Computed values

With LDA, we obtain for ScFeSi (P-62m) (remark: doubtful) a mean atomic volume of 13.7 Å³/atom.
With PBEsol, we obtain for In4CaSr2O9 (R32, no. 155) a mean atomic volume of 14.4 Å³/atom.
Calculations on GaIr2Ni4Fe5 (P1, no. 1) with r2SCAN (remark: doubtful) yield a mean atomic volume of 12.2 Å³/atom.
With MACE-MPA-0 (machine-learned potential), we obtain for NiPd5 (P4/mmm, no. 123) a mean atomic volume of 14.8 Å³/atom.
In the lab, MgO (Fm-3m) shows a volume of 9.35 Å³/atom (300 K, diffraction). With r2SCAN, we obtain for MgO (Fm-3m) a mean atomic volume of 9.2 Å³/atom.
Calculations on In3SbTe2 (Immm, no. 71) with MACE-MPA-0 (machine-learned potential) yield a mean atomic volume of 30.0 Å³/atom.
Calculations on Ga3AlPt4Ti4Li4 (I4mm, no. 107) with PBEsol yield a mean atomic volume of 14.7 Å³/atom.
With MACE-MPA-0 (machine-learned potential), we obtain for Ni2TiSc (P4/mmm, no. 123) a mean atomic volume of 14.9 Å³/atom.
Calculations on PdCo2Se4 (C2/m, no. 12) with PBEsol yield a mean atomic volume of 17.0 Å³/atom.
When PtAl2 (Fm-3m) is measured, the volume is 17.20 Å³/atom (diffraction). With r2SCAN, we obtain for fluorite-type PtAl2 (Fm-3m) a mean atomic volume of 17.2 Å³/atom.
With HSE06, we obtain for Rb2MgFeH6 (P-3m1) a mean atomic volume of 15.0 Å³/atom.
In experiments on FeSb2 (Pnnm), the volume is 20.94 Å³/atom (diffraction). Calculations on FeSb2 (Pnnm) with LDA yield a mean atomic volume of 19.2 Å³/atom.
With r2SCAN, we obtain for Sc2SeS (P63/mmc, no. 194) a mean atomic volume of 18.9 Å³/atom.
Calculations on Sc5Sb4Se (I4/m, no. 87) with PET-OMat-S (machine-learned potential) yield a mean atomic volume of 24.6 Å³/atom.
Calculations on Zn3Cd2S5 (Cm, no. 8) with Stillinger-Weber (force field) yield a mean atomic volume of 21.7 Å³/atom.
With r2SCAN, we obtain for Ti2FeRuAl4 (P-4m2) a mean atomic volume of 13.8 Å³/atom.
With MACE-MPA-0 (machine-learned potential), we obtain for Ga3CdLa (F222, no. 22) a mean atomic volume of 21.9 Å³/atom.
With PET-OMAD-S (machine-learned potential), we obtain for Sr2Ir2Sn (C2/c) a mean atomic volume of 24.1 Å³/atom.
With PET-OMat-S (machine-learned potential), we obtain for CoHf2N2 (I4/mmm, no. 139) a mean atomic volume of 11.7 Å³/atom.
Calculations on Al4PtNi7 (Pm, no. 6) with EAM (force field) yield a mean atomic volume of 12.8 Å³/atom.
Calculations on Al2In3P5 (C2, no. 5) with r2SCAN yield a mean atomic volume of 23.4 Å³/atom.
As measured, InMnNi2 (Fm-3m) has a volume of 14.01 Å³/atom (diffraction). With PBEsol, we obtain for InMnNi2 (Fm-3m, no. 225) a mean atomic volume of 13.2 Å³/atom.
With r2SCAN, we obtain for TiSiO4 (I41/a) a mean atomic volume of 8.9 Å³/atom.
Calculations on Sc3AsS2 (C2/m) with PBEsol yield a mean atomic volume of 18.0 Å³/atom.
With PBEsol, we obtain for Sc4CPb2 (I4/mmm, no. 139) (remark: doubtful: it relaxed to a cell whose proportions differ from the given one's by over 8%) a mean atomic volume of 21.0 Å³/atom.
With PET-OMat-S (machine-learned potential), we obtain for Ti6GeSi2 (P-62m, no. 189) a mean atomic volume of 16.0 Å³/atom.
With MACE-MPA-0 (machine-learned potential), we obtain for BiSn2Cu3 (P63/mmc, no. 194) a mean atomic volume of 20.2 Å³/atom.
With PET-OMat-S (machine-learned potential), we obtain for Au2NiSb6 (P-31m, no. 162) a mean atomic volume of 25.2 Å³/atom.
Calculations on Y4Sb3Bi (I4/mmm, no. 139) with PBEsol yield a mean atomic volume of 29.1 Å³/atom.
With rVV10, we obtain for Zn4Te3Se (R-3m) a mean atomic volume of 27.7 Å³/atom.
With PBEsol, we obtain for B10N8AsP (C222, no. 21) a mean atomic volume of 7.0 Å³/atom.
Calculations on Ta2Hf2CN3 (P-3m1, no. 164) with r2SCAN+D3(BJ) yield a mean atomic volume of 11.1 Å³/atom.